monoclinic CsRbAuSb in P2_1/m, #11; B3LYP; calculated band gap 1.93 eV
K2Se in Pnma; WC; calculated band gap 1.95 eV
SnHgSeTe in Pmc21; HSE06; calculated band gap 0.00 eV
tetragonal CoCu8 in I4/mmm, #139, on the lattice of CoNi8; PBEsol+DMFT; calculated band gap 0.00 eV
orthorhombic In2Ga2AlP5 in Imm2, #44; r2SCAN; calculated band gap 1.87 eV
monoclinic Cs3RbLi2P2 in Pm, #6, -3% uniaxial strain along [100]; HSEsol; calculated band gap 1.54 eV
tetragonal TaZn2Si in P4/mmm, #123; PBEsol; calculated band gap 0.00 eV
manganese aluminum boride MAB phase, +1% uniaxial strain along [100]; HSE06; calculated band gap 0.00 eV; vs measured: unstrained Mn2AlB2 (Cmmm): band gap = 0 eV (metallic, no gap)
tetragonal GaAl3N4 in P-4m2, #115; PBEsol; calculated band gap 3.13 eV; vs measured: Al0.75Ga0.25N (alloy, wurtzite, P63mc): band gap = 5.25 eV (film, 300 K, deep-UV photoluminescence)
LaRuIrGa2 in I-4m2; PBEsol+DMFT; calculated band gap 0.00 eV
Na2TiSe3 in Imm2, on the lattice of Ag2TiSe3; mTASK; calculated band gap 2.51 eV
Na3IF2 in P-3m1; LDA; calculated band gap 0.82 eV
LaCaPtAl in R3m; HSE06; calculated band gap 0.00 eV
Ti3Mn in Immm, at 4.5 GPa; r2SCAN+rVV10; calculated band gap 0.00 eV
Na2Li2CaP2 in R-3m, -1.6% uniaxial strain along [1-100]; HSE06; calculated band gap 1.83 eV
CdInPS in R3m; r2SCAN; calculated band gap 1.15 eV